First-principles data

According to r²SCAN, a (100)-oriented surface of AuKO2 (Cmcm) (10.8 Å slab) has a calculated band gap of 1.22 eV.

According to HSE12s+SOC, perovskite GaLuO3 has a calculated band gap of 6.10 eV.

At the optB88-vdW level, the (10-10) surface of Ti2Co3Si (P63/mmc) (8.3 Å film) shows a calculated band gap of 0.00 eV.

According to HSE06, a (100)-oriented surface of CuAg2Mg (I-4m2) (7.9 Å slab) has a calculated band gap of 0.00 eV.

At the HSE06 level, AsTe2 (C2/m) shows a calculated band gap of 0.70 eV.

At the HISS level, Sc2ZrZn (P4/mmm) shows a calculated band gap of 0.00 eV.

At the PBEsol+DMFT level, a (001)-oriented surface of FeSc4Te (C2/c) (7.6 Å slab) shows a calculated band gap of 0.00 eV.

At the SCAN+rVV10 level, InHgTeI (P3m1) shows a calculated band gap of 1.03 eV.

At the PBEsol level, a (100)-oriented surface of SnCu2Sc2 (P4/mbm) (10.6 Å slab) shows a calculated band gap of 0.00 eV.

According to SOGGA, a (100)-oriented surface of AlAu2 (Pnma) (6.8 Å slab) has a calculated band gap of 0.00 eV. Experiment gives bulk AlAu2 (phase not stated) a band gap of 0 eV (metallic, no gap).

According to HSE06, a (101)-oriented surface of Cu5Au4Ni (P4/mmm) (11.0 Å slab) has a calculated band gap of 0.00 eV.

According to HSE06+D3, a 2D sheet of AlAsSiS (P3m1) (layer number N = 1) has a calculated band gap of 2.44 eV.

At the r²SCAN level, a (001)-oriented surface of InAu (Cmcm) (12.8 Å slab) shows a calculated band gap of 0.00 eV. Experiment gives bulk InAu (phase not stated) a band gap of 0 eV (a metal, no gap).

At the HSEsol level, Bi4Y5S (I4/m) shows a calculated band gap of 0.00 eV.

At the HSE06 level, a (110) film of Nb8Pt (about 14 Å thick) shows a calculated band gap of 0.00 eV.

According to GW (G0W0@r²SCAN), a (110)-oriented surface of rock salt LiI (4.2 Å slab) (remark: doubtful) has a calculated band gap of 7.05 eV. In the lab, bulk LiI (Fm-3m) shows a band gap of 6.4 eV.

At the HSE06 level, a (010)-oriented surface of InLiF3 (P-1) (9.5 Å slab) shows a calculated band gap of 0.00 eV.

At the PBEsol level, AlNaPo2 (I4/mcm) shows a calculated band gap of 0.76 eV.

According to r²SCAN, a (11-20)-oriented surface of Ag2Ba (P6/mmm) (12.0 Å slab) has a calculated band gap of 0.00 eV.

At the PBEsol level, a (001)-oriented surface of V2TiSi6 (C222) (6.4 Å slab) shows a calculated band gap of 0.00 eV.

At the HISS level, a thin (001)-oriented layer of NiBaGe (~8 Å thick, indexed on the ordered crystal's axes, outermost Ge replaced by Si) shows a calculated band gap of 0.00 eV.

According to HSE12s, NiIrY2 (Amm2) has a calculated band gap of 0.00 eV.

At the PBEsol+DMFT level, a (100) film of WRh2Cu (about 8 Å thick ({110} on the underlying tetragonal axes), with Ag for the outermost Cu) shows a calculated band gap of 0.00 eV.

According to PBEsol, Al6AgNiPt2 (P3m1) has a calculated band gap of 0.00 eV.